DFT results

crystal  symmetry  system  theory  mean atomic volume [Å^3/atom]  observed
GaNiPdSc  P6₃mc  -  PET-OMat-S (machine-learned potential)  16  -
SnIn₃Ag₈  R3m  uniaxially strained by +1% along [0001]  PBEsol  20  -
Rh₂NiTi₃  P4/mmm  -  PBEsol  14  -
Ba2PtCu  R3m  -1.5% biaxial strain in the (0001) plane  HISS  37  -
CaMgAsO4F  C2/c  -  r2SCAN  12  volume 12.11 Å³/atom (diffraction)
Ni₃Ti₅  P4/mmm  -2.4% biaxial strain parallel to (001)  SevenNet-0 (machine-learned potential)  14  -
Sc₄CSeS₂  P-1  -  PBEsol  17  -
Ni₂Cu₃Mo₅  Cm  at a pressure of 10 GPa  HSE06  13  -
RhCa₂  I4/mmm  -  optB88-vdW  26  -
FeCo9Pd2  P3m1  -  PET-OMat-S (machine-learned potential)  12  -
Pb₈S₅Se₃  C2/m  C2/m-type order, 46% pairs of dissimilar atoms  r2SCAN  28  -
Ge₄SSe₂Te  P4mm  -  PET-MAD-S 1.6 (machine-learned potential)  24  -